DFT results

We ran DFT-LDA on In7PAs6 [R3] and found that its calculated VBM–CBM gap is 0.00 eV.

When Cu3PS4 [Pm] (-1.6% biaxial strain in the (001) plane) is calculated with rVV10, the calculated VBM–CBM gap is 0.00 eV.

We ran PET-OMat-S (machine-learned potential) on NiCuAl2 [P-6m2] (remark: without LO-TO splitting) and found that its top zone-centre optical mode is 341 1/cm.

When WTiSi2 [P-6m2] is calculated with DFT (PBEsol) (remark: without LO-TO splitting), the top zone-centre optical mode is 424 1/cm.

We ran MS2 on a sheet of PtS2 (platinum disulphide) (remark: without LO-TO splitting) and found that its top zone-centre optical mode is 339 1/cm.

When CuMnCl4 [Cmmm] is calculated with DFT (PBEsol), the calculated density is 3.618 g/cm³ and the ⟨dNN⟩ (Mn site, 6-fold coordination) is 2.415 Å.

When InGa4AlP6 [P3m1] is calculated with r2SCAN meta-GGA (remark: doubtful), the average electron effective mass is 0.20 mₑ.

We ran DFT (PBEsol) on ZrTaSiGe [Pmm2] and found that its electronic density of states near the Fermi level (within about 0.2 eV) is 0.452 states/eV per atom.

When rock-salt cadmium(II) telluride (-3% isotropic strain within the (001) plane) is calculated with r2SCAN meta-GGA, the electronic density of states near the Fermi level (within about 0.2 eV) is 0.302 states/eV per atom, the average band velocity magnitude at EF is 5.598 10⁵ m/s, the energy relative to the unstrained structure is 17.73 meV/atom and the average in-plane stress (tensile positive) is -3.490 GPa.

We ran DFT (PBE) on Nb2P5 [Pnma] (+1% isotropic strain within the (001) plane) and found that its electronic density of states near the Fermi level (within about 0.4 eV) is 0.362 states/eV per atom, its energy relative to the unstrained structure is 2.924 meV/atom and its average in-plane stress (tensile positive) is 2.984 GPa.

When SbBN2 [P-6m2] is calculated with r2SCAN meta-GGA, the electronic density of states near the Fermi level (within about 0.4 eV) is 0.196 states/eV per atom.

We ran DFT (PBEsol) on wurtzite GaAs [P63mc] (-0.75% uniaxial strain along [0001]) and found that its energy relative to the unstrained structure is 0.583 meV/atom and its tension-positive uniaxial stress is -1.069 GPa.

When MgZnSe2 [P3m1] is calculated with DFT (PBEsol), the cell volume per atom is 24.4 Å³/atom.

When Cr3B4 [Immm] (+1% isotropic strain within the (001) plane) is calculated with DFT (PBE), the cell volume per atom is 8.1 Å³/atom. When unstrained Cr3B4 (Immm) is measured, the volume is 8.20 Å³/atom (diffraction).

When Al5InAs3P3 [P1] (uniaxial [100] strain of +3.6%) is calculated with DFT (PBE), the calculated VBM–CBM gap is 1.34 eV.

When w-boron nitride [P63mc] (+1% isotropic strain within the (11-20) plane) is calculated with PET-OMat-S (machine-learned potential), the cell volume per atom is 6.1 Å³/atom. When unstrained BN (F-43m) is measured, the volume is 5.91 Å³/atom (diffraction).

When PbNb2O6 (lead niobate) [R3] (+1.5% isotropic strain within the (0001) plane) is calculated with DFT (PBE) (remark: doubtful), the average electron effective mass is 4.00 mₑ.

When Mg4SnSiO8 [F-43m] is calculated with DFT (PBEsol), the total (electronic + ionic) dielectric constant is 9.5.

When cubic diindium trioxide is calculated with HSE06@PBE, the calculated VBM–CBM gap is 2.28 eV. When In2O3 (Ia-3) is measured, the band gap is 2.6 eV.

We ran DFT (PBEsol) on Nb2O5 [I4/mmm] and found that its formation energy from the elements is -2.62 eV atom⁻¹. As measured, Nb2O5 (phase not stated) has a formation enthalpy of -1940 kJ/mol (298 K).

When rutile-type ruthenia is calculated with r²SCAN+rVV10, the electronic density of states near the Fermi level (within about 0.2 eV) is 0.506 states/eV per atom.

We ran DFT (PBEsol) on CaCuSnO4 [I4mm] (under 3 GPa pressure) and found that its relative volume variation is -2.144 %.

We ran HSE06@PBE on Cd2SeTe [P-4m2] and found that its calculated VBM–CBM gap is 1.24 eV.

When KLiTaNbSe6 [R3] is calculated with PBE0@PBE, the calculated Eg^dir is 1.810 eV.